Simulation summary

## zinc indium selenide (R3m)
r2SCAN+rVV10 results
density: 5.56 g/cm³
energy above competing phases: 66 meV/atom
cohesive energy: 3.21 eV/atom
measured: ZnIn2Se4 (defect chalcopyrite, I-4): density 5.44 g/cm³

## lithium hafnium chloride (C2/m)
r2SCAN+rVV10 results
formation energy: -2.18 eV per atom

## Li2NiRu3Si2 (P-4m2)
r2SCAN results
theoretical band gap: 0.00 eV

## Os2Be7Si2B (R3m)
r2SCAN results
magnetic moment: 0.00 μB per atom

## sodium yttrium chloride (R-3)
HSE06 results
theoretical band gap: 6.73 eV

## KBr4Cl (Cmcm)
r2SCAN+rVV10 results
formation energy: -0.68 eV per atom

## TbTl7 (P4/mmm)
r2SCAN results
volume: 28.4 Å³ per atom

## Zn2Te3O8 (C2/c)
r2SCAN results
volume: 14.8 Å³ per atom
measured: volume 14.82 Å³/atom (diffraction)

## CsGaO2 (I-42d)
r2SCAN results
volume: 17.8 Å³ per atom

## Sr2SnSe4 (Ama2)
r2SCAN+rVV10 results
density: 4.80 g/cm³
energy above competing phases: 13 meV/atom
cohesive energy: 4.14 eV/atom

## BaYbIn4 (P-6m2)
PBEsol results
phonon-limited resistivity at 300 K along the best direction: 37.73 μΩ cm
ratio of the highest to the lowest resistivity by direction: 2.73
phonon-limited resistivity at 77 K by Ziman's formula: 10.64 μΩ cm
rise of the phonon-limited resistivity with temperature at 300 K: 0.34 % per K

## NiAs-type iron mononitride
r2SCAN results
largest atomic moment: 2.89 μB
magnetisation: 0.00 T
size of the spin polarisation at Fermi level: 0.0 %
lead of parallel spins over the best other order: -18 meV per magnetic atom